First-principles data

crystal & symmetry & system & functional & remark & result & measured \\
\hline
ScAl7N8 & P3m1 & - & PBEsol & - & average volume per atom 10.9 Å³/atom & - \\
cubic In$_{3}$Na & Pm$\bar{3}$m, #221 & using the NaPb$_{3}$ cell parameters & WC+SOC & doubtful & average Fermi velocity 9.756 10⁵ m/s & - \\
monoclinic ordered In$_{0.8}$Al$_{0.2}$As & Cm, #8 & - & PBEsol & - & minimum distance from In to its nearest neighbors 2.624 angstrom; longest In–neighbour distance in the first coordination sphere 2.645 angstrom & - \\
hexagonal IrRu & P$\bar{6}$m2, #187 & - & PBE & - & formation enthalpy -0.02 eV/atom & - \\
gamma-SnF$_{2}$ & - & uniaxial [001] strain of +4.5% & PBEsol & - & unit-cell parameter a 5.000 angstrom; lattice constant c 8.551 angstrom; mass per unit volume 4.869 g cm⁻³; mean distance to the closest neighbouring atom 2.119 angstrom; minimum distance from F to its nearest neighbors 2.119 angstrom; longest F–neighbour distance in the first coordination sphere 2.312 angstrom & unstrained SnF2 (monoclinic, C2/c): density 4.85 g/cm³ \\
chalcopyrite CuGaS2 & I-42d & - & PBEsol+D3(BJ) & - & average volume per atom 18.0 Å³/atom & volume 18.72 Å³/atom (diffraction) \\
monoclinic AlScGaInO$_{6}$ & Cm, #8 & uniaxial [010] strain of +3% & PET-OMat-S (machine-learned potential) & - & average volume per atom 11.9 Å³/atom & - \\
InSbSe$_{3}$ & - & freestanding sheet & PBEsol & - & formation enthalpy -0.36 eV/atom & - \\
monoclinic Rb$_{2}$TeO$_{3}$ & C2/m, #12 & +2% biaxial strain in (010), no Poisson relaxation & PBEsol & - & strain energy per atom 1.955 meV per atom; ⟨σ$_{∥}$⟩ (tension positive) 0.795 GPa & - \\
In6NI3 & Fm-3m & - & PBEsol & - & average volume per atom 34.2 Å³/atom & - \\
Cr4ZnSiC2 & P-6m2 & -0.8% biaxial strain in the (0001) plane & PBEsol & - & unit-cell parameter a 2.800 angstrom; lattice constant c 12.26 angstrom; mass per unit volume 6.490 g cm⁻³; mean distance to the closest neighbouring atom 2.091 angstrom; minimum distance from C to its nearest neighbors 1.917 angstrom; longest C–neighbour distance in the first coordination sphere 1.966 angstrom & - \\
cubic B$_{4}$P$_{3}$N & P$\bar{4}$3m, #215 & - & SevenNet-l3i5 (machine-learned potential) & - & bulk modulus K 158 GPa & - \\
trigonal CoIrRu & P3m1, #156 & (0001) in-plane biaxial strain of -1.5% & PBEsol & - & electronic DOS in a window of about ±0.4 eV centered on the Fermi energy 1.171 states/eV per atom; largest single-site spin moment (m$_{max}$) 1.260 μ_B; strain energy per atom 14.43 meV per atom; ⟨σ$_{∥}$⟩ (tension positive) -12.38 GPa & - \\
orthorhombic Pt$_{2}$Fe$_{5}$Os & Cmmm, #65 & - & MACE-MPA-0 (machine-learned potential) & - & bulk modulus K 192 GPa & - \\
orthorhombic NiFe$_{2}$Zr$_{2}$Si$_{4}$ & Cmce, #64 & - & PBE & - & magnetic moment per atom 0.15 Bohr magnetons per atom & - \\
hexagonal Ba$_{2}$CsPCl$_{2}$ & P$\bar{6}$m2, #187 & - & LDA & - & theoretical direct gap E$_{g}$,dir 1.196 eV & - \\
moissanite-6H (SiC) & - & P63mc (form 1) before relaxation & LDA & - & theoretical VBM–CBM gap 2.06 eV & band gap 3.02 eV (6H) \\
trigonal Al$_{3}$PAs$_{2}$ & P3m1, #156 & - & AM05 & - & theoretical VBM–CBM gap 1.39 eV & - \\
monoclinic In$_{2}$Sc$_{2}$YN$_{5}$ & Cm, #8 & (001) in-plane biaxial strain of -1% & PBEsol & - & average volume per atom 12.2 Å³/atom & - \\
rhombohedral ordered Cd$_{0.5}$Zn$_{0.5}$O & R3m, #160 & P = 8 GPa & LDA & - & lowest optical phonon frequency at Γ (imaginary shown as negative) 39.43 cm⁻¹ & - \\
HfSiO4 & R-3m & - & MACE-MPA-0 (machine-learned potential) & - & average volume per atom 9.4 Å³/atom & HfSiO4 (I41/amd): volume 10.73 Å³/atom (diffraction) \\
L10 FeNi & - & +3% biaxial strain in (100), no Poisson relaxation & WC & - & magnetic moment per atom 1.61 Bohr magnetons per atom & unstrained Fe0.5Ni0.5 (alloy, Fm-3m): saturation moment per atom 1.69 μB (experimental value quoted from Swartzendruber et al.) \\
delta′-Al$_{3}$Li & - & - & PBE+D3 & - & electronic DOS in a window of about ±0.2 eV centered on the Fermi energy 0.309 states/eV per atom; average Fermi velocity 12.02 10⁵ m/s & - \\
tetragonal Al$_{4}$RhNi$_{2}$Co & P4/mmm, #123 & - & PBEsol & - & electronic DOS in a window of about ±0.4 eV centered on the Fermi energy 0.529 states/eV per atom; spin polarisation near the Fermi level -1.91 %; largest single-site spin moment (m$_{max}$) 0.427 μ_B; energy relative to the ordered Pmmm structure 3.719 meV per atom & - \\